Simulation summary

Calculations on Cr3Au5 [Cmmm] with PET-OMat-S (machine-learned potential) (remark: not the ground state; without LO-TO splitting) yield a highest phonon wavenumber at q = 0 (without LO–TO splitting) of 215 1/cm.
With SevenNet-0 (machine-learned potential), we obtain for Ag2CuIn2 [I4/mmm] (remark: without LO-TO splitting) a highest phonon wavenumber at q = 0 (without LO–TO splitting) of 144 1/cm.
With LDA, we obtain for YFeB [P4/nmm] (remark: doubtful; without LO-TO splitting) a highest phonon wavenumber at q = 0 (without LO–TO splitting) of 612 1/cm.
With MACE-MPA-0 (machine-learned potential), we obtain for SbAlPAs [Cm] (remark: without LO-TO splitting) a highest phonon wavenumber at q = 0 (without LO–TO splitting) of 377 1/cm.
Calculations on SrInB2O6 [R-3] with MACE-MPA-0 (machine-learned potential) (remark: without LO-TO splitting) yield a highest phonon wavenumber at q = 0 (without LO–TO splitting) of 1073 1/cm.
Calculations on C4H12F4O2S2Sn2 [P-1] with CHGNet 0.3.0+D3(BJ) (machine-learned potential) (remark: without LO-TO splitting) yield a highest phonon wavenumber at q = 0 (without LO–TO splitting) of 2936 1/cm.
Calculations on Mn2GeI6 [C2/m] with rVV10 (remark: without LO-TO splitting) yield a highest phonon wavenumber at q = 0 (without LO–TO splitting) of 168 1/cm.
Calculations on La3Se2S [Immm] with MACE-MPA-0 (machine-learned potential) (remark: without LO-TO splitting) yield a highest phonon wavenumber at q = 0 (without LO–TO splitting) of 230 1/cm.
Calculations on WCuRu3 [Cm] with PET-OMat-S (machine-learned potential) (remark: without LO-TO splitting) yield a highest phonon wavenumber at q = 0 (without LO–TO splitting) of 220 1/cm.
With PET-MAD-S 1.6+D3(BJ) (machine-learned potential), we obtain for Ag2BiSbS2Cl4 [Amm2] (remark: without LO-TO splitting) a highest phonon wavenumber at q = 0 (without LO–TO splitting) of 309 1/cm.
With GGA-PBEsol, we obtain for Y2N3 [P-3m1] (remark: without LO-TO splitting) a highest phonon wavenumber at q = 0 (without LO–TO splitting) of 438 1/cm.
With rVV10, we obtain for C10H5ClF2P2OS [P-1] (remark: without LO-TO splitting) a highest phonon wavenumber at q = 0 (without LO–TO splitting) of 3129 1/cm.
With GGA-PBEsol, we obtain for ordered LiGaS1.5Te0.5 [C2] (remark: doubtful; without LO-TO splitting) a highest phonon wavenumber at q = 0 (without LO–TO splitting) of 371 1/cm.
With SevenNet-0 (machine-learned potential), we obtain for Ba6Zn5O15 [R32] (remark: without LO-TO splitting) a highest phonon wavenumber at q = 0 (without LO–TO splitting) of 446 1/cm.
With HSE12, we obtain for Sc2ZnAl [P4/mmm] (remark: without LO-TO splitting) a highest phonon wavenumber at q = 0 (without LO–TO splitting) of 281 1/cm.
Calculations on Hg5MgSe5Te [Pmm2] with PET-OMAD-S (machine-learned potential) (remark: without LO-TO splitting) yield a highest phonon wavenumber at q = 0 (without LO–TO splitting) of 277 1/cm.
Calculations on RuAuP [F-43m] with PET-OMat-S (machine-learned potential) (remark: without LO-TO splitting) yield a highest phonon wavenumber at q = 0 (without LO–TO splitting) of 251 1/cm.
With GGA-PBEsol, we obtain for NaSr2Ca2B3N6 [Fmmm] (remark: without LO-TO splitting) a highest phonon wavenumber at q = 0 (without LO–TO splitting) of 1723 1/cm.
Calculations on Hf3Sn [Pm-3n] with PET-MAD-S 1.6 (machine-learned potential) (remark: without LO-TO splitting) yield a highest phonon wavenumber at q = 0 (without LO–TO splitting) of 190 1/cm.
Calculations on UAsSe [I4/mmm] with SevenNet-l3i5 (machine-learned potential) (remark: without LO-TO splitting) yield a highest phonon wavenumber at q = 0 (without LO–TO splitting) of 168 1/cm.
Calculations on ordered Mg0.4Cd0.6S0.2Se0.8 [Imm2] with PET-MAD-S 1.6+D3(BJ) (machine-learned potential) (remark: without LO-TO splitting) yield a highest phonon wavenumber at q = 0 (without LO–TO splitting) of 317 1/cm.
Calculations on Zn4SSe2Te [Pmm2] (at 1 GPa) with GGA-PBEsol (remark: without LO-TO splitting) yield a highest phonon wavenumber at q = 0 (without LO–TO splitting) of 308 1/cm.
Calculations on SnZn5Te6 [P3m1] with SevenNet-l3i5 (machine-learned potential) (remark: without LO-TO splitting) yield a highest phonon wavenumber at q = 0 (without LO–TO splitting) of 181 1/cm.
With PET-OMAD-S+D3(BJ) (machine-learned potential), we obtain for C12H12CrO6 [R3] (at 1 GPa) (remark: without LO-TO splitting) a highest phonon wavenumber at q = 0 (without LO–TO splitting) of 3109 1/cm.
With MACE-MPA-0 (machine-learned potential), we obtain for SnWO5 [C2] (remark: without LO-TO splitting) a highest phonon wavenumber at q = 0 (without LO–TO splitting) of 892 1/cm.
With rVV10, we obtain for C4H5PO4S [P-1] (remark: without LO-TO splitting) a highest phonon wavenumber at q = 0 (without LO–TO splitting) of 3093 1/cm.
With PET-OMat-S (machine-learned potential), we obtain for ordered Ba0.5Sr0.5Mg2O3 [C2/m] (remark: without LO-TO splitting) a highest phonon wavenumber at q = 0 (without LO–TO splitting) of 555 1/cm.
With GGA-PBEsol, we obtain for SnZrO3 [Amm2] (remark: without LO-TO splitting) a highest phonon wavenumber at q = 0 (without LO–TO splitting) of 576 1/cm.
Calculations on zinc(II) selenide [P63mc] (-2.4% uniaxial strain along [11-20], other dimensions held) with GGA-PBEsol (remark: without LO-TO splitting) yield a highest phonon wavenumber at q = 0 (without LO–TO splitting) of 252 1/cm. As measured, unstrained ZnSe (zincblende, F-43m) has a highest zone-centre phonon of 207 cm⁻¹ (Raman scattering).
With GGA-PBEsol, we obtain for Sn2CdBi2 [I4/mmm] (remark: without LO-TO splitting) a highest phonon wavenumber at q = 0 (without LO–TO splitting) of 172 1/cm.
With MACE-MPA-0 (machine-learned potential), we obtain for LiC2S2 [C2/m] (remark: doubtful: it relaxed to a cell whose proportions differ from the given one's by over 8%; without LO-TO splitting) a highest phonon wavenumber at q = 0 (without LO–TO splitting) of 1347 1/cm.
With SevenNet-0 (machine-learned potential), we obtain for Ga4Al3Sb3As4 [Imm2] (remark: without LO-TO splitting) a highest phonon wavenumber at q = 0 (without LO–TO splitting) of 313 1/cm.